Simulation summary

## NaAlTiO₄ (space group #26)
r²SCANh results
volume per atom: 9.6 Å³/atom

## Ni5Ge2 (space group P63cm)
r2SCAN results
volume per atom: 11.5 Å³/atom

## Sr₆ScAl(BO₃)₆ (space group #148)
r2SCAN results
volume per atom: 11.8 Å³/atom

## In2Te2Se (space group R-3m)
r²SCAN+rVV10 results
volume per atom: 29.3 Å³/atom

## Ca₂PtSi₂ (space group #12)
r2SCAN results
volume per atom: 20.7 Å³/atom

## Ba₂H₃Br (space group #164)
r2SCAN results
volume per atom: 21.9 Å³/atom
measured: volume = 21.56 Å³/atom (diffraction)

## Bi₂Al₂Te₅ (space group #164)
vdW-DF-cx results
volume per atom: 29.1 Å³/atom

## Li₃TbAs₂ (space group #164)
r2SCAN results
volume per atom: 17.5 Å³/atom

## spinel ZnIn₂O₄ (space group #227)
HSE06 results
volume per atom: 12.7 Å³/atom

## FeGa₆Sn₂ (space group #38)
r2SCAN results
volume per atom: 18.8 Å³/atom

## Ta4BeB3 (space group Pmm2)
r2SCAN results
volume per atom: 11.6 Å³/atom

## SrCaSn (space group #62)
r²SCAN+rVV10 results
volume per atom: 34.5 Å³/atom
measured: volume = 35.12 Å³/atom (diffraction)

## La₂Os (space group #62)
revTPSS results
volume per atom: 26.6 Å³/atom

## wolframite-type MgWO₄ (space group #13)
r²SCAN+U results
volume per atom: 10.9 Å³/atom
measured: volume = 11.00 Å³/atom (diffraction)

## La2PdGa (space group P21/m), no spin
r2SCAN results
volume per atom: 26.8 Å³/atom

## Ruddlesden-Popper SrLa₂Al₂O₇ (space group #139)
HSE06 results
volume per atom: 12.0 Å³/atom